DFT results

romarchite (stannous oxide) by DFT (r2SCAN) → calculated smallest direct gap 2.276 eV [measured: smallest direct gap 2.5 eV]
orthorhombic C2Li3Sn [Imm2, #44] by r2SCAN+D3(BJ) → calculated smallest direct gap 0.967 eV
rutile germanium oxide by DFT (r2SCAN) → calculated smallest direct gap 2.314 eV [measured: band gap 4.68 eV (rutile)]
YLuO3 [P3m1], -3% biaxial strain in the (0001) plane by DFT-PBEsol → calculated smallest direct gap 4.059 eV
orthorhombic Be3CdO4 [Amm2, #38], on the lattice of Be3CuO4 by DFT-PBE → calculated smallest direct gap 2.478 eV
rhombohedral K4P2Zn [R-3m, #166] by DFT-PBEsol → calculated smallest direct gap 1.069 eV
SnGeSe2 [Cmc21] by optB88-vdW → calculated smallest direct gap 0.445 eV
sylvite (muriate of potash) by PBE0 → calculated smallest direct gap 7.257 eV [measured: band gap 8.6 eV (rocksalt, 80 K, direct, Γ15(3/2)-Γ1 interband threshold, optical absorption)]
rhombohedral arsenic(III) iodide [R-3, #148], at 2 GPa by B3PW91 → calculated smallest direct gap 3.055 eV
orthorhombic titanium orthosilicate [Fmmm, #69], at 6 GPa by DFT-PBEsol → calculated smallest direct gap 3.593 eV
monoclinic BiSbSeTe2 [Cm, #8], +2% biaxial strain in the (001) plane, other dimensions held by r2SCAN0 → calculated smallest direct gap 1.284 eV
Y2GaInN4 [I-4m2], on the lattice of Y2ScInN4 by HSEsol → calculated smallest direct gap 1.831 eV
wurtzite aluminium antimonide, +2.25% biaxial strain in the (0001) plane, other dimensions held by GW (G0W0 from PBE) → calculated smallest direct gap 1.391 eV [measured: unstrained AlSb (F-43m): smallest direct gap 2.3 eV]
wurtzite Si0.5Ge0.5 by DFT-PBE → calculated smallest direct gap 0.366 eV
tetragonal ordered Ge0.5Si0.5O2 [P-421m, #113] by DFT (r2SCAN) → calculated smallest direct gap 3.762 eV
hexagonal boron nitride [P-6m2, #187], +1% uniaxial strain along [11-20] by GW (G0W0 from PBE) → calculated smallest direct gap 5.858 eV [measured: BN (hexagonal (h-BN), P63/mmc): smallest direct gap 6.4 eV (film, 300 K, photocurrent spectroscopy)]
GaI3O9 [P63] by DFT-PBE → calculated smallest direct gap 3.353 eV [measured: band gap 3.94 eV (powder, optical measurement)]
hexagonal AlB3N4 [P-6m2, #187] by PBE0 → calculated smallest direct gap 5.690 eV
cubic potassium niobium oxide, +2.25% biaxial strain in the (001) plane by HSE06@PBE (remark: doubtful: a single step from semilocal orbitals may not be sound here) → calculated smallest direct gap 3.942 eV
hexagonal GaInO3 [P63/mmc, #194], -3% biaxial strain in the (11-20) plane by HSE06@PBE → calculated smallest direct gap 3.846 eV [measured: unstrained GaInO3 (β-Ga2O3 type, C2/m): band gap 3.3 eV (approximate)]
CuPt-type In0.5Al0.5P, at 2 GPa by HSE06@PBE → calculated smallest direct gap 2.558 eV [measured: In0.5Al0.5P (zincblende random alloy, F-43m): smallest direct gap 2.6 eV (film, low-temperature optical absorption)]
orthorhombic AsGa3P2 [Imm2, #44] by DFT-PBEsol → calculated smallest direct gap 1.486 eV
tetragonal AsBaCdF [P4/nmm, #129] by PBE0@PBE → calculated smallest direct gap 2.298 eV
α-CsSnI3 [Pm-3m], +0.8% uniaxial strain along [001] by DFT-PBEsol (remark: doubtful: the gap is so narrow that the bands may be crossed or inverted) → calculated smallest direct gap 0.113 eV